First-principles data

[HSE06+D3] C₃₀H₁₈ (C2/c), at 8 GPa: volume = 7.9 Å³/atom; vs lab value: C30H18 (C2/c) at ambient pressure: volume = 10.65 Å³/atom (296 K, diffraction)
[optB88-vdW] SiH₄ (I-43m): volume = 13.2 Å³/atom
[DFT-r2SCAN] RuSn₄ (P3₁21): volume = 23.1 Å³/atom
[PET-MAD-S 1.6 (machine-learned potential)] BAlN₂ (Pca2₁): volume = 7.8 Å³/atom
[PET-MAD-S 1.6 (machine-learned potential)] B₇N₃As₂Sb₂ (R3m): volume = 11.7 Å³/atom
[DFT-r2SCAN] ScNi6Zn (P-6m2): volume = 11.8 Å³/atom
[DFT-PBEsol] NbPt₈ (I4/mmm): volume = 15.2 Å³/atom
[WC] AgCd (Pm-3m), +2.25% biaxial strain in the (001) plane: volume = 18.2 Å³/atom; vs lab value: unstrained AgCd (Pm-3m): volume = 18.46 Å³/atom (diffraction)